Computed values

r²SCAN predicts that AgF4Li3Sr4Te4 [I-42m] (under uniaxial strain of -2% in the [110] direction) has a volume of 22.1 Å³ per atom. TM predicts that magnesium platinum silicide (MgPtSi) [Pnma] has a density of states within about 0.4 eV of the Fermi level of 0.300 states/eV per atom. PET-OMat-S (machine-learned potential) gives calcium cobalt bismuth oxide (Ca2CoBiO6) [C2/m] a lowest optical phonon at the zone centre (negative if imaginary) of -53.16 cm⁻¹. SevenNet-0 (machine-learned potential) gives the Ag-Au-In-Bi compound AgAu2InBi2 [P-4m2] a volume of 26.6 Å³ per atom. In experiments on unstrained Ag3PO4 (P-43n), the volume is 13.68 Å³/atom (diffraction). r²SCAN predicts that Ag3PO4 [P-43n] (-0.8% uniaxial strain along [001]) has a volume of 13.6 Å³ per atom. PET-OMAD-S (machine-learned potential) predicts that NbPtAl [P-62m] has a shear modulus (Hill average) of 66.34 GPa, a Young's modulus (Hill average) of 178.0 GPa, an elastic constant C11 of 272.3 GPa, an elastic constant C12 of 166.7 GPa, an elastic constant C13 of 147.1 GPa and an elastic constant C33 of 228.8 GPa. HSE06 predicts that indium bismuth selenide (InBiSe2) [P4/mmm] (remark: doubtful: it includes the strain energy of another functional's geometry) has a formation energy of -0.30 eV per atom. PBEsol gives BLiSe2 [I-42d] (remark: doubtful) a mean distance from the Li site to its 4 nearest neighbours of 2.534 Å.